DFT results

Q: What does GFN1-xTB (tight binding) give for As1 Ga4 P2 Sb1 in #156?
A: The G_H is 27.67 GPa, the modulus of elasticity (Hill average) is 72.31 GPa, the C11 is 99.95 GPa, the C12 is 49.93 GPa, the C13 is 32.40 GPa and the C33 is 132.3 GPa.

Q: What does HSE06 give for PbVAsO6 in P312?
A: The computed bandgap is 1.60 eV.

Task: estimate the r²SCAN result for Mg1 Se4 Te1 Zn4 in #44.
Answer: m_e* 0.14 mₑ

Q: What does HSE06+D3(BJ) give for Hf2 Pt1 S1 Se3 Te2 in #8?
A: The computed bandgap is 0.69 eV.

Task: estimate the GGA-PBEsol result for CrMn2Ni in Fm-3m (+1.2% biaxial strain in the (001) plane) (remark: doubtful).
Answer: lowest ω_opt(Γ) (< 0 if imaginary) 220.5 1/cm

Task: estimate the LAK result for B3 In1 N4 in #215 (under 12 GPa pressure).
Answer: computed lowest direct band-gap energy E_dir 4.152 eV

Task: estimate the r2SCAN+SOC result for Sc3Se2S2 in C2/m.
Answer: density of states within about 0.2 eV of the Fermi energy 0.292 states/eV per atom

Task: estimate the GGA-PBEsol result for LaTlSe2 in P63/mmc.
Answer: bulk modulus B_0 40 GPa

Q: What does GGA-PBEsol give for Hg4MgS5 in R3m?
A: The lowest ω_opt(Γ) (< 0 if imaginary) is 19.47 1/cm and the 300 K lattice thermal conductivity (LTC) transverse to the c axis is 2.195 W/m-K.

Task: estimate the HSE06 result for Ga2AlSbTe3 in Cm.
Answer: computed bandgap 0.80 eV

Task: estimate the r2SCAN+SOC result for Ti2 W5 in #166.
Answer: density of states within about 0.2 eV of the Fermi energy 0.810 states/eV per atom

Q: What does SevenNet-l3i5 (machine-learned potential) give for Hg1 Mg2 N2 in #12?
A: The lowest ω_opt(Γ) (< 0 if imaginary) is 44.62 1/cm.

Q: What does r²SCAN give for Ba1 Ni2 Si2 in #12?
A: The mean Si-site bond distance (CN = 4) is 2.264 Å.

Q: What does PET-MAD-S 1.6 (machine-learned potential) give for In6 N4 P1 Sb1 in #156 (remark: without LO-TO splitting)?
A: The top zone-centre optical mode is 563 1/cm.

Q: What does r²SCAN give for Gd1 N1 Sn1 in #129?
A: The lowest ω_opt(Γ) (< 0 if imaginary) is 27.33 1/cm.

Q: What does LDA give for K6 O2 S1 in #162?
A: The computed bandgap is 0.81 eV.

Task: estimate the RS-DDH result for NaGaS2 in P-3m1.
Answer: computed lowest direct band-gap energy E_dir 3.094 eV

Task: estimate the LDA result for Tl2AsBi in I-42d.
Answer: lowest ω_opt(Γ) (< 0 if imaginary) 13.94 1/cm

Q: What does GGA-PBEsol give for Bi1 In1 Sb2 Te6 in #44?
A: The lattice parameter along the a axis is 4.382 Å, the b-axis length is 6.247 Å, the lattice parameter c is 22.77 Å, the volumetric mass density is 7.101 g cm⁻³ and the average nearest-neighbor distance is 3.082 Å.

Q: What does r²SCAN give for VMoN in P4/nmm (on the lattice of TaMoN) (remark: doubtful)?
A: The ħω_p,c is 2.159 eV and the ρλ figure of merit for c-axis transport is 43.35 10⁻¹⁶ Ω m².

Task: estimate the PET-OMAD-S (machine-learned potential) result for Lu2 Se3 in #12 (remark: without LO-TO splitting).
Answer: top zone-centre optical mode 184 1/cm

In experiments on Ba1 N2 (C2/c), a = 7.175, b = 4.396, c = 7.239 Å (powder neutron diffraction, on the paper's own axes).
Task: estimate the GGA-PBEsol result for Ba1 N2 in #15.
Answer: lattice parameter along the a axis 7.038 Å, b-axis length 4.354 Å, lattice parameter c 7.192 Å, volumetric mass density 5.155 g cm⁻³, average nearest-neighbor distance 1.684 Å and β angle of the conventional unit cell 104.8 °

Task: estimate the PET-OMat-S (machine-learned potential) result for Sr3HfTi2Pt6 in Cmmm.
Answer: bulk modulus B_0 90 GPa

Task: estimate the PET-OMat-S (machine-learned potential) result for Ge4 Mo1 Si4 W1 Zr2 in #21.
Answer: G_H 102.7 GPa, modulus of elasticity (Hill average) 249.0 GPa, Poisson's ratio (Voigt–Reuss–Hill average) 0.212, longitudinal sound velocity v_l (polycrystalline) 6.104 km/s, isotropic aggregate V_S 3.688 km/s and θ_D from the mean sound velocity 483.1 K

Task: estimate the HSE06 result for Si6 Ta2 W1 in #21.
Answer: ΔH_f -0.45 eV/atom

Task: estimate the HSE06 result for Sr2AuO4 in I4/mmm (on the lattice of Sr2CuO4).
Answer: lowest ω_opt(Γ) (< 0 if imaginary) 123.6 1/cm

Task: estimate the optB86b-vdW+U result for Cd3Zn3S2Se4 in P3m1 (-1.6% uniaxial strain along [1-100]).
Answer: computed bandgap 0.73 eV

Task: estimate the AM05 result for Ca1 S5 Se3 Zn7 in #156.
Answer: directionally averaged hole effective mass (harmonic mean) 0.409 mₑ

Q: What does HSE06 give for Ge2 Pt6 Si1 in #189 (remark: doubtful: it includes the strain energy of another functional's geometry)?
A: The ΔH_f is -0.65 eV/atom.

Q: What does MS1 give for As1 B6 P2 Sb3 in #156?
A: The computed bandgap is 0.43 eV.

Q: What does r²SCAN give for B4 Hf1 Zr1 in #191 (remark: without LO-TO splitting)?
A: The top zone-centre optical mode is 809 1/cm.

Task: estimate the PET-MAD-S 1.6 (machine-learned potential) result for F6 Sr1 Ti1 in #225.
Answer: G_H 16.95 GPa, modulus of elasticity (Hill average) 46.25 GPa, C11 143.1 GPa, C12 13.56 GPa, C44 3.62 GPa and Poisson's ratio (Voigt–Reuss–Hill average) 0.364